Calculated properties

monoclinic GaAlB2N4 (space group Cm), -1.6% biaxial strain in the (100) plane; TM (remark: doubtful: the cell isn't fully relaxed); V/N: 8 A^3/atom
tetragonal Al2Se2Te (space group I41md), at 4 GPa; DD-r²SCANH; calculated lowest direct band-gap energy E_dir: 3.560 eV
rhombohedral Ag2PbCdCl6 (space group R3); MACE-MPA-0 (machine-learned potential); V/N: 27 A^3/atom
cubic RuPtGa2 (space group Fm-3m); r²SCAN (remark: doubtful); mean Fermi speed: 4.650 10⁵ m/s
orthorhombic SrCu2O3 (space group Cmmm); r²SCAN; lattice parameter a: 3.927 Å; unit-cell parameter b: 11.48 Å; unit-cell parameter c: 3.512 Å; volumetric mass density: 5.512 g/cc; mean nearest-neighbor separation: 2.013 Å; vs expt.: a = 3.931, b = 11.563, c = 3.493 Å (powder, diffraction, on the paper's own axes)
MoTi3C2Si2 (space group Pmm2); GGA-PBEsol; V/N: 13 A^3/atom
AgHg2AlTe4 (space group I-42m), at 1.5 GPa; DFT-LDA (remark: without LO-TO splitting); top zone-centre optical mode: 311 cm^-1
trigonal SnSeTe (space group P-3m1), +1.5% biaxial strain in the (0001) plane; rVV10; strain perpendicular to the (0001) plane: -2.193 %
rhombohedral Ba4N2ClI (space group R-3m); PET-OMat-S (machine-learned potential); formation enthalpy: -1.2 eV atom⁻¹
rhombohedral BaPd2Sn (space group R-3m); AM05; θD from elastic constants: 203.1 K
monoclinic Li2Al2TeSe3 (space group C2); r²SCAN; calculated electronic band gap: 3.1 eV
HgMgSe2 (space group Pmc21); HSE; calculated electronic band gap: 1.6 eV
Na2TeI6 (space group P-31m); DFT-LDA; calculated lowest direct band-gap energy E_dir: 1.817 eV
orthorhombic Sr3SiO (space group Imma); HSE; calculated electronic band gap: 0.6 eV; vs expt.: Sr3SiO (Pnma): optical gap = 0.84 eV (from a Tauc plot for a direct gap, at room temperature, by diffuse reflectance, on a pressed powder)
tetragonal CuAgZnGeS4 (space group I-4); r²SCAN0; calculated electronic band gap: 2.6 eV
monoclinic cadmium metastannate (space group P21/m), -0.75% uniaxial strain along [010]; r²SCAN-L; ΔE vs. the undeformed cell: 0.560 meV atom⁻¹; stress along the uniaxial loading direction (positive for tension): -1.271 GPa
monoclinic W2S3Te (space group Pm); optPBE-vdW; conduction-band effective mass: 0.59 m₀
3R-ScCuO2; r²SCAN (remark: without LO-TO splitting); top zone-centre optical mode: 701 cm^-1
cubic ZrNi4Ag (space group F-43m), +1.2% biaxial strain in the (001) plane; HSE; calculated electronic band gap: 0.0 eV
rhombohedral RaPdBr6 (space group R-3m); SCAN (remark: doubtful: it includes the strain energy of another functional's geometry); formation enthalpy: -1.2 eV atom⁻¹
monoclinic SnWPt2S4Se4 (space group C2/m); GAM (remark: doubtful: it includes the strain energy of another functional's geometry); formation enthalpy: -0.1 eV atom⁻¹
cubic Y4C3 (space group I-43d); GGA-PBEsol; elastic stiffness constant C44: 28.86 GPa; Poisson's ratio (Voigt–Reuss–Hill average): 0.338; longitudinal wave velocity of the polycrystalline aggregate: 4.820 km s⁻¹; isotropic aggregate VS: 2.384 km s⁻¹; θD from elastic constants: 311.0 K
tetragonal Nb3VMo4 (space group P4/mmm); GGA-PBEsol; bulk modulus B0: 234 GPa
orthorhombic RuCu2 (space group Immm); HSE; density of electronic states g(E) within roughly 0.2 eV on either side of the Fermi level: 0.595 states/eV per atom; mean Fermi speed: 5.644 10⁵ m/s